Cr<sub>3</sub>V in No. 225 by DFT (r2SCAN) → a-axis lattice constant 5.711 Å, density 7.380 g/cm3, average distance from each atom to its closest neighbor 2.473 Å
PdPt5Ag2 in Immm, -1.6% uniaxial strain along [001] by DFT (r2SCAN) → a-axis lattice constant 5.566 Å, b lattice parameter 5.590 Å, c-axis lattice parameter 7.982 Å, density 17.35 g/cm3, average distance from each atom to its closest neighbor 2.783 Å, min. Ag–1NN distance 2.783 Å
GaB<sub>3</sub>N<sub>2</sub>P<sub>2</sub> in No. 44 by r2SCAN+D3(BJ) → a-axis lattice constant 3.004 Å, b lattice parameter 13.99 Å, c-axis lattice parameter 5.135 Å, density 2.956 g/cm3, average distance from each atom to its closest neighbor 1.699 Å
delafossite PdCoO2 in R-3m, +1.5% uniaxial strain along [1-100] by DFT (r2SCAN) → a-axis lattice constant 2.854 Å, c-axis lattice parameter 17.71 Å, density 7.949 g/cm3, average distance from each atom to its closest neighbor 1.920 Å, min. Pd–1NN distance 1.999 Å, d<sub>max</sub> from Pd to its first coordination shell 1.999 Å; vs experimental value: unstrained PdCoO2 (3R delafossite, R-3m): a = 2.83, c = 17.73 Å (300 K)
TiCs<sub>2</sub>F<sub>4</sub>Cl<sub>2</sub> in No. 12, (001) biaxial strain, ε = -1.6% by DFT-PBEsol → a-axis lattice constant 11.07 Å, b lattice parameter 6.743 Å, density 3.262 g/cm3, average distance from each atom to its closest neighbor 2.242 Å, min. F–1NN distance 1.854 Å, d<sub>max</sub> from F to its first coordination shell 1.854 Å
Er<sub>2</sub>Ba<sub>2</sub>O<sub>5</sub> in No. 12, (010) biaxial strain, ε = +0.75% by DFT-PBEsol → a-axis lattice constant 12.27 Å, b lattice parameter 4.203 Å, c-axis lattice parameter 7.039 Å, density 7.558 g/cm3, average distance from each atom to its closest neighbor 2.322 Å, min. O–1NN distance 2.183 Å
MgZnO2 in P-4m2 by DFT (r2SCAN) → a-axis lattice constant 3.240 Å, c-axis lattice parameter 4.498 Å, density 4.280 g/cm3, average distance from each atom to its closest neighbor 1.968 Å
Bi<sub>2</sub>Pb<sub>2</sub>STe<sub>4</sub> in No. 160 by r2SCAN+rVV10 → a-axis lattice constant 4.366 Å, c-axis lattice parameter 54.92 Å, density 7.555 g/cm3, average distance from each atom to its closest neighbor 3.009 Å
Ga<sub>2</sub>InP<sub>2</sub>As in No. 119, pressurized to 1.5 GPa by DFT (r2SCAN) → a-axis lattice constant 3.978 Å, c-axis lattice parameter 16.98 Å, density 4.833 g/cm3, average distance from each atom to its closest neighbor 2.408 Å, min. In–1NN distance 2.517 Å, d<sub>max</sub> from In to its first coordination shell 2.517 Å
Heusler InNi<sub>2</sub>Mg in No. 225 by DFT (r2SCAN) → a-axis lattice constant 6.118 Å, density 7.440 g/cm3, average distance from each atom to its closest neighbor 2.649 Å, closest interatomic contact involving nickel 2.649 Å; vs experimental value: a = 6.167 Å (Cu2MnAl type)
wurtzite GaP, ε_[11-20] = +0.8%, uniaxial by DFT (r2SCAN) → a-axis lattice constant 3.841 Å, c-axis lattice parameter 6.329 Å, density 4.115 g/cm3, average distance from each atom to its closest neighbor 2.357 Å, min. P–1NN distance 2.357 Å, d<sub>max</sub> from P to its first coordination shell 2.368 Å; vs experimental value: GaP (P63mc): a = 3.842, c = 6.335 Å (nanostructure, synchrotron X-ray diffraction); unstrained GaP (cubic -43m, F-43m): density 4130 kg/m³, or 4.13 g/cm³
ordered K<sub>0.5</sub>Na<sub>0.5</sub>Se<sub>3</sub>At in No. 146 by DFT (r2SCAN) → a-axis lattice constant 7.069 Å, c-axis lattice parameter 27.61 Å, density 3.986 g/cm3, average distance from each atom to its closest neighbor 2.729 Å
CdS in No. 186, pressurized to 6 GPa by DFT-PBEsol → a-axis lattice constant 4.010 Å, c-axis lattice parameter 52.35 Å, density 5.267 g/cm3, average distance from each atom to its closest neighbor 2.455 Å, min. S–1NN distance 2.454 Å, d<sub>max</sub> from S to its first coordination shell 2.455 Å; vs experimental value: CdS (hexagonal, P63mc) at ambient pressure: density 4.82 g/cm³ (298 K)
AlInS<sub>3</sub> in No. 160, (0001) biaxial strain, ε = +1.5% by r2SCAN+D3(BJ) → a-axis lattice constant 3.799 Å, c-axis lattice parameter 26.54 Å, density 3.574 g/cm3, average distance from each atom to its closest neighbor 2.358 Å, min. In–1NN distance 2.532 Å, d<sub>max</sub> from In to its first coordination shell 2.717 Å
ordered Mg<sub>0.75</sub>Zn<sub>0.25</sub>O in No. 44, pressurized to 8 GPa by DFT (r2SCAN) → a-axis lattice constant 3.423 Å, b lattice parameter 8.321 Å, c-axis lattice parameter 5.903 Å, density 3.996 g/cm3, average distance from each atom to its closest neighbor 1.969 Å, min. Zn–1NN distance 1.970 Å
L12 Pd<sub>3</sub>Fe by DFT (r2SCAN) → a-axis lattice constant 3.860 Å, density 10.83 g/cm3, average distance from each atom to its closest neighbor 2.729 Å, average distance from Pd to its 12 nearest neighbors 2.729 Å; vs experimental value: a = 3.84 Å (L1_2 (AuCu3 type))